Calculated properties

Mn3TeO8 (space group P1)
functional: HSE06
maximum absolute local magnetic moment on Mn (atomic-sphere integration): 3.31 μB

Hf3NbFe4 (space group P4/mmm)
functional: r2SCAN
minimum Nb–Fe interatomic distance: 2.65 angstrom
minimum Hf–Fe interatomic distance: 2.70 angstrom

Zr2BeAs (space group P21/m)
functional: r2SCAN
formation energy: -0.89 eV per atom

ZrNi4Si2 (space group P42/mnm)
functional: r2SCAN
volume-specific absorption cross-section σ_abs/V of a small sphere in H₂O (400–700 nm): 20 μm²/μm³
volume-specific absorption cross-section σ_abs/V of a small sphere in H₂O (700–1350 nm): 4.6 μm²/μm³

L12 Cu3Al (space group Pm-3m)
functional: r2SCAN
density of states at the Fermi energy: 0.28 per eV per atom

CsPbCoCl5 (space group C2/c)
functional: r²SCAN+U+rVV10
minimum Co–Cl interatomic distance: 2.28 angstrom
minimum Pb–Cl interatomic distance: 2.76 angstrom
minimum Cs–Cl interatomic distance: 3.29 angstrom

ordered SrIn0.5Al3.5 (space group P-4m2)
functional: r2SCAN
ε2 at 0.5 eV excluding the intraband (Drude) term: 27
ε2 at 0.75 eV excluding the intraband (Drude) term: 19
ε2 at 1 eV excluding the intraband (Drude) term: 19
ε2 at 1.25 eV excluding the intraband (Drude) term: 17
ε2 at 1.5 eV excluding the intraband (Drude) term: 25
ε2 at 2 eV excluding the intraband (Drude) term: 33

MgAgZn (space group P-6m2)
functional: r2SCAN
mean atomic volume: 17.3 Å³ per atom

FeIr7 (space group Fm-3m)
functional: r2SCAN
modulus of elasticity in shear: 210 GPa
Young's modulus E: 525 GPa
Poisson ratio: 0.25
ρ_calc: 20.7 g/cm³
bulk modulus of elasticity: 345 GPa
universal elastic anisotropy index: 0.24

Li5Pt2Si (space group P-4m2)
functional: r2SCAN
L*: 83
CIE 1976 a* coordinate: 5
b* (CIELAB color): 13
colour coordinate C* (CIELAB): 14

HfPd9Cu2 (space group P4/mmm)
functional: r2SCAN
mean atoms-in-molecules (AIM) charge on Hf: 1.88 e
mean atoms-in-molecules (AIM) charge on Pd: -0.28 e
mean atoms-in-molecules (AIM) charge on Cu: 0.30 e

Ta4Nb5Ru (space group P4/mmm)
functional: r2SCAN
formation energy: -0.09 eV per atom

Sc2Rh5GeSi2 (space group P4/mbm)
functional: r2SCAN
minimum Rh–Si interatomic distance: 2.37 angstrom
minimum Sc–Si interatomic distance: 2.66 angstrom
minimum Rh–Ge interatomic distance: 2.67 angstrom

sudburyite (palladium antimonide) (space group P63/mmc)
functional: r2SCAN
mean atomic volume: 20.6 Å³ per atom
expt.: volume = 20.10 Å³/atom (diffraction)

Co3Rh2 (space group Immm)
functional: r2SCAN
mean atoms-in-molecules (AIM) basin volume for Co: 10.6 Å^3
mean atoms-in-molecules (AIM) basin volume for Rh: 15.1 Å^3

SrLaAgZn (space group F-43m)
functional: r2SCAN
ε2 at 3 eV excluding the intraband (Drude) term: 6.5
ε2 at 5 eV excluding the intraband (Drude) term: 6.2